tetragonal intermetallic Co<sub>2</sub>Pt<sub>3</sub> (space group I4/mmm) was studied in r²SCAN (remark: doubtful: it includes the strain energy of another functional's geometry), where its formation energy per atom equals -0.2 eV per atom. Within r²SCAN+SOC, the In<sub>Sb</sub> defect in hexagonal calcium antimonide (Ca<sub>5</sub>Sb<sub>3</sub>) (space group P6<sub>3</sub>/mcm) (1-in-12 replacement) is found to have an electronic density of states near the Fermi level (within about 0.4 eV) of 0.259 states/eV per atom. Within PBEsol, the v<sub>Pt</sub><sup>0</sup> defect in tetragonal intermetallic Ru<sub>2</sub>PtGa<sub>3</sub> (space group P4/mmm) (24-atom supercell, elemental reference states) is found to have a formation energy of 1.3 eV. A neutral Ge vacancy in PbGeP2O8 (space group C2/c) (48-atom cell, from the pure elements) was studied in HSE06 (remark: doubtful: it includes the strain energy of another functional's geometry), where its formation energy equals 13.1 eV. BaCoTe2O8(100) surface (space group C2/m) (slab thickness = 8.4 Å) was studied in HISS (remark: doubtful: it includes the strain energy of another functional's geometry), where its E<sub>surf</sub> equals 0.9 J m⁻². tetragonal intermetallic Ba<sub>3</sub>CaMg<sub>4</sub>Bi<sub>8</sub> (space group I4mm) was studied in SevenNet-0 (machine-learned potential), where its formation energy per atom equals -0.6 eV per atom. Within PBEsol, the Tl<sub>Bi</sub><sup>0</sup> defect in monoclinic scandium thallium bismuth selenide (ScTl<sub>2</sub>BiSe<sub>4</sub>) (space group P2/m) (32-atom supercell, elemental reference states) is found to have a formation energy of 0.9 eV. orthorhombic intermetallic Hf<sub>6</sub>CuZn<sub>5</sub> (space group Immm) was studied in PBEsol, where its bulk elastic modulus equals 129 GPa. Within mBEEF, N substituting for C (next to 6 Zr) in HfZr3C4 (space group R-3m) (1 in 16) is found to have an electronic density of states near the Fermi level (within about 0.4 eV) of 0.135 states/eV per atom. The (110) surface of WMoAl2 (space group P4mm) (9.1 Å film) was studied in r²SCAN, where its electronic density of states near the Fermi level (within about 0.2 eV) equals 0.448 states/eV per atom. Within HSE06, the (010) α-niobium subcarbide surface (space group Pnma) (thickness t = 9.2 Å) (remark: doubtful: it includes the strain energy of another functional's geometry) is found to have an E<sub>surf</sub> of 3.4 J m⁻². Within HSE06@PBE, the As<sub>Sb</sub> defect in trigonal CdSb<sub>2</sub>O<sub>6</sub> (space group P-31m) (1-in-6 replacement) is found to have a theoretical max. energy gap near E<sub>F</sub> of 3.425 eV and a theoretical highest occupied to lowest unoccupied eigenvalue gap of 3.425 eV. In the lab, CdSb2O6 (P-31m) shows an optical gap of 3.48 eV (at an unstated temperature, from a diffuse-reflectance Tauc plot, on a powder). Within MS1, the (11-20) face of trigonal barium calcium gold arsenide (BaCaAu<sub>2</sub>As<sub>2</sub>) (space group P-3m1) (thickness t = 4.5 Å) is found to have an electron affinity χ of 2.8 eV. the (0001) Ni3Sn-type AlLa<sub>3</sub> surface (thickness t = 13.4 Å) was studied in LDA (remark: doubtful: it includes the strain energy of another functional's geometry), where its E<sub>surf</sub> equals 1.0 J m⁻². A 2D form of monoclinic Ta<sub>2</sub>PtS<sub>2</sub>Se<sub>4</sub> (space group C2/m) (1 layer thick) was studied in r²SCAN+D3(BJ), where its cleaving energy equals 0.4 J m⁻². Within LDA, the (100) orthorhombic Ag<sub>2</sub>ClBr surface (space group Fmm2) (thickness t = 11.2 Å) is found to have an E<sub>vac</sub> − E<sub>VBM</sub> of 6.3 eV. the (100) orthorhombic intermetallic Ru<sub>3</sub>Rh surface (space group Imm2) (thickness t = 5.4 Å) was studied in r²SCAN, where its electron work function equals 4.6 eV. Within r²SCAN, monoclinic iron aluminum gallium boride (Fe<sub>6</sub>AlGa<sub>2</sub>B<sub>6</sub>) (space group C2/m) is found to have a V/N of 9 Å³/atom. the (001) tetragonal intermetallic Co<sub>3</sub>PtNi<sub>2</sub> surface (space group I4<sub>1</sub>/amd) (thickness t = 21.0 Å) was studied in r²SCAN, where its total magnetic moment per atom equals 1.3 μ_B/atom. Within LDA, the Ga<sub>As</sub> defect in orthorhombic titanium arsenide (Ti<sub>2</sub>As) (space group Pnma) (1-in-8 replacement) (remark: doubtful: it includes the strain energy of another functional's geometry) is found to have a substitution energy E<sub>sub</sub> of 1.9 eV. monoclinic Ag<sub>2</sub>Ba<sub>2</sub>S<sub>2</sub>Se (space group C2/m) was studied in PET-OMat-S+D3(BJ) (machine-learned potential), where its lowest optical phonon frequency at Γ (imaginary shown as negative) equals 51.79 1/cm. Ca3Au4Sn (space group R-3m) was studied in PBEsol, where its electronic density of states near the Fermi level (within about 0.4 eV) equals 0.397 states/eV per atom. the (110) monoclinic intermetallic Ba<sub>2</sub>Sr<sub>8</sub>Mg surface (space group C2/m) (thickness t = 18.2 Å) was studied in r²SCAN+SOC, where its electronic density of states near the Fermi level (within about 0.2 eV) equals 1.351 states/eV per atom. The (001) face of monoclinic titanium tungsten carbide (Ti<sub>2</sub>W<sub>2</sub>C<sub>3</sub>) (space group C2/m) (thickness t = 10.3 Å) was studied in r²SCAN+SOC (remark: doubtful: it includes the strain energy of another functional's geometry), where its E<sub>surf</sub> equals 2.7 J m⁻². A (100) film of WRh2Co (about 8 Å thick ({0001} on the underlying hexagonal axes), with Ir for the outermost Co) was studied in PBEsol, where its electronic density of states near the Fermi level (within about 0.2 eV) equals 0.884 states/eV per atom, its spin polarisation in the vicinity of the Fermi level equals 1.23 % and its largest local spin magnetic moment μ<sub>spin</sub> equals 0.917 μB. Within HSE06, the v<sub>Si</sub><sup>0</sup> defect in monoclinic Ba<sub>2</sub>SiSe<sub>5</sub> (space group Cm) (supercell of 32 atoms) (remark: doubtful: the cell, or its vacuum, may be too small for this result) is found to have an average nearest-neighbor outward relaxation at the defect site of 0.014 Å and a largest displacement of a host atom of 1.174 Å. Within LDA, the Ga<sub>Sn</sub> defect in cubic vanadium tin germanide (V<sub>6</sub>SnGe) (space group Pm-3) (1-in-4 replacement) (remark: doubtful: it includes the strain energy of another functional's geometry) is found to have a substitution energy E<sub>sub</sub> of -0.6 eV. The Bi<sub>Mg</sub> defect in orthorhombic barium magnesium hydride (BaMgH<sub>4</sub>) (space group Cmcm) (1-in-8 replacement) was studied in LDA (remark: doubtful: the moment doesn't fit the electron count, so bands are partly filled on this k-mesh), where its net spin magnetization integrated over the cell equals 0.844 μB and its largest local spin magnetic moment μ<sub>spin</sub> equals 0.288 μB. The v<sub>Pd</sub><sup>0</sup> defect (site 1 of 3) in orthorhombic intermetallic Pd<sub>5</sub>CuSn<sub>2</sub> (space group Pbam) (32-atom supercell, elemental reference states) was studied in LDA (remark: doubtful: it includes the strain energy of another functional's geometry), where its formation energy equals 1.6 eV. The Sb<sub>Si</sub> defect in orthorhombic silicon disulfide (1-in-12 replacement) was studied in r²SCAN, where its net spin magnetization integrated over the cell equals 1 μB and its largest local spin magnetic moment μ<sub>spin</sub> equals 0.211 μB. The Ge<sub>As</sub> defect (site 4 of 6) in trigonal Al<sub>4</sub>InBAs<sub>6</sub> (space group P3m1) (1-in-24 replacement) was studied in HSE06 (remark: doubtful), where its net spin magnetization integrated over the cell equals 0.000 μB and its largest local spin magnetic moment μ<sub>spin</sub> equals 0.000 μB. Within r²SCAN+D3(BJ), monoclinic Sn<sub>3</sub>NbTaS<sub>7</sub>Se<sub>3</sub> (space group Cm) (remark: doubtful: the gap is so narrow that the bands may be crossed or inverted) is found to have a theoretical band-gap energy of 0.1 eV.